First-principles data

formula	space group	case	method	remark	result	measured
Al₃GaN₄	Cm, #8	-	PET-OMAD-S (machine-learned potential)	-	V/N 10.7 A^3/atom	-
Zr3Ti4N7	Immm	Sn substituting for Ti (site 2 of 2), 12.5% Sn	DFT-PBE	-	electronic density of states near the Fermi level (within about 0.4 eV) 0.430 states/eV per atom	-
KRbZrF6	P-3m1	-	DFT-r2SCAN	-	CBM effective mass 4.15 m₀	-
FeSb₂	Pnnm, #58	-	DFT-PBEsol	-	E_form -0.09 eV/atom	formation enthalpy = -15.1 kJ/mol (298 K)
ZrRe₂	P6₃/mmc, #194	neutral Re-site vacancy (site 1 of 2), 36-atom supercell, Re-rich conditions	DFT-PBEsol	-	E_f 2.91 eV	-
ZrPtP₂F₂	Pm, #6	-	PBE+D3(BJ)	-	ρ_calc 5.949 g/cm3; mean NN distance 2.158 Å; β (conventional cell) 92.04 deg	-
Si₃GeC₂	Cc, #9	(010) facet, film thickness 10.1 Å	MS2	-	calculated VBM–CBM gap 0.21 eV	-
MgCd₂ZnS₄	Pm, #6	neutral Cu in an interstitial position, 32-atom supercell, elemental reference states	TPSS	doubtful: it includes the strain energy of another functional's geometry	E_f 2.59 eV	-
orthorhombic ZnGeN₂	Pna2₁, #33	(100) facet, film thickness 13.5 Å	HSE06@PBE	-	calculated VBM–CBM gap 2.42 eV	bulk ZnGeN2 (orthorhombic, Pna21): band gap = 3.3 eV
NiO	R3̄m, #166	-	PBE0	-	calculated maximum bandgap in the neighbourhood of the Fermi energy 5.267 eV; calculated gap between the highest occupied and lowest unoccupied levels 5.267 eV; largest on-site spin moment 1.645 Bohr magnetons	band gap = 3.5 eV (4 K, optical reflectivity), ordered moment = 2 μB (rhombohedral, for Ni, neutron diffraction)
CoAuInBi	Pmn2₁, #31	(010) facet, film thickness 7.1 Å	DFT-PBEsol	-	mean NN distance 2.625 Å; vertical distance between the film's topmost and bottommost nuclei 6.851 Å; smallest interatomic separation 2.575 Å	-
SrMn2As2	P-3m1	P substituting for As, 1 in 12	DFT-PBEsol	not the ground state	electronic density of states near the Fermi level (within about 0.4 eV) 0.776 states/eV per atom; degree of spin polarisation around EF -4.51 %; cell spin magnetic moment 27.43 Bohr magnetons; largest on-site spin moment 2.415 Bohr magnetons	-